## CsVN2 (Fd-3m)
r²SCAN results
lattice thermal conductivity along a at 300 K by the Boltzmann equation in r2SCAN: 8.24 W/(m K)
lattice thermal conductivity along b at 300 K by the Boltzmann equation in r2SCAN: 8.24 W/(m K)
lattice thermal conductivity along c at 300 K by the Boltzmann equation in r2SCAN: 8.24 W/(m K)
free path beyond which half of the heat is carried at 300 K by the Boltzmann equation in r2SCAN: 5.6 nm
mean lattice thermal conductivity with one isotope of each element at 300 K by the Boltzmann equation in r2SCAN: 8.25 W/(m K)
share of the heat-carrying phonons' scattering that is by four-phonon collisions at 300 K by the Boltzmann equation in r2SCAN: 16.0 %

## CuInSiS4 (100) surface (#82)
r²SCAN results
remark: may be polar
surface energy: 0.84 J/m²

## RbCuBr2 (#63)
HSE results
theoretical least direct gap: 3.07 eV

## ordered SiTe0.875S0.125 (#160)
r2SCAN+rVV10 results
shear modulus: 34 GPa
Young's modulus: 80 GPa

## SnGeO3 (#148)
ensemble Monte Carlo (on r2SCAN's valleys corrected by HSE06) results
remark: with couplings borrowed from higher states, still rising where the simulation ends
maximum drift velocity of electrons: 1.062 10⁷ cm/s

## Sr2NdBiO6 (P21/c), (111) surface
r²SCAN results
surface energy: 1.07 J/m²

## LaTeF (#194)
HSE results
theoretical least direct gap: 1.64 eV

## InGaS3 (#36)
HSE06+D3 results
remark: with a line 97% as strong at 332 cm⁻¹
frequency of the strongest Raman line in HSE06: 112 cm⁻¹

## Ho2Pt2Cd3 (#65)
Meep, on r2SCAN results
contrast of the mask's dense lines: 94.0 %
mask's difference in best focus between two pitches: 14.2 nm

## ErCo2Si2 (#139)
r²SCAN results
width of the hyperbolic range of photon energy: 0.00 eV
chroma C*: 7
lightness L*: 72
redness a*: 6
yellowness b*: 4
least plasma energy over polarisations: 3.50 eV

## YBi3S6 (#148)
HSE results
theoretical band gap: 2.33 eV

## SrY2S4 (#62)
Boltzmann equation in r2SCAN results
share of the lattice thermal conductivity that is tunnelling between modes at 300 K by the Boltzmann equation in r2SCAN: 10.02 %
ratio of the best direction's lattice thermal conductivity to the worst's at 300 K by the Boltzmann equation in r2SCAN: 2.75
lattice thermal conductivity in its worst direction at 300 K by the Boltzmann equation in r2SCAN: 1.44 W/(m K)
mean width of the phonons, as a share of their frequency, in r2SCAN at 300 K: 1.9 %
mean lattice thermal conductivity at 300 K by the Boltzmann equation in r2SCAN: 2.49 W/(m K)

## V6CoNi (Pm-3), (100) surface, no spin
r²SCAN results
surface energy: 3.09 J/m²

## Mg2InPN4 (Pmn21)
r²SCAN results
lattice thermal conductivity in its best direction at 300 K by the Boltzmann equation in r2SCAN: 33.75 W/(m K)

## VMoB2 (#38)
r²SCAN results
bulk modulus: 307 GPa

## SmPdCd (#189)
r²SCAN results
volume: 22.2 Å³ per atom

## ordered Hf0.75Ti0.25C (#221)
r²SCAN results
magnetic moment: 0.00 μB per atom

## BaRhCu2 (R3m)
isotropic Eliashberg theory in r2SCAN results
superconducting temperature by isotropic Eliashberg theory in r2SCAN: 0.0 K

## Ba2GeAs2 (P21/c)
r²SCAN results
magnetic moment: 0.00 μB per atom

## In11S16 (#115)
r2SCAN, from the optical spectrum results
plasma energy of the free electrons: 1.91 eV

## In2GeTe (#122)
HSEsol results
theoretical band gap: 0.49 eV

## Cu2GeTe2Se (Cmc21), (021) surface
r2SCAN+rVV10 results
surface energy: 0.42 J/m²

## Mn4Sb2O9 (#165)
r²SCAN results
formation energy: -1.78 eV per atom

## rock-salt strontia (#225)
r²SCAN results
depth of absorption at 30.4 nm by TDDFT: 21.9 nm
depth of absorption at 58.4 nm by TDDFT: 11.5 nm
reflectance at 30.4 nm by TDDFT: 2.04 %
reflectance at 58.4 nm by TDDFT: 4.19 %

## BaSb (#189)
Boltzmann equation in r2SCAN results
share of the lattice thermal conductivity that is tunnelling between modes at 300 K by the Boltzmann equation in r2SCAN: 6.73 %
ratio of the best direction's lattice thermal conductivity to the worst's at 300 K by the Boltzmann equation in r2SCAN: 1.07
lattice thermal conductivity in its worst direction at 300 K by the Boltzmann equation in r2SCAN: 1.96 W/(m K)
mean width of the phonons, as a share of their frequency, at 300 K by the Boltzmann equation in r2SCAN: 1.71 %
mean lattice thermal conductivity in r2SCAN at 300 K: 2.04 W/(m K)

## MgZn2S3 (#36)
B3LYP results
magnetic moment: 0.00 μB per atom

## TmZr2Pb (#63)
r²SCAN results
product of λ and the phonons' mean square energy: 56.5 meV²
logarithmic mean energy of the phonons that couple in r2SCAN: 14.9 meV

## ordered In0.75Al0.25Sb (#215)
r2SCAN+rVV10 results
magnetic moment: 0.00 μB per atom

## L12 NiPt3 (111) surface
r²SCAN results
work function: 5.28 eV

## La2SnO5 (#62)
r2SCANh results
theoretical least direct gap: 4.41 eV
theoretical band gap with spin-orbit coupling: 4.39 eV
density: 6.44 g/cm³
energy above competing phases: 56 meV/atom

## Y2Pt (#62)
r²SCAN results
theoretical band gap: 0.00 eV

## KAu5 (#191)
r²SCAN results
volume: 21.4 Å³ per atom
experiment: volume 20.75 Å³/atom (diffraction)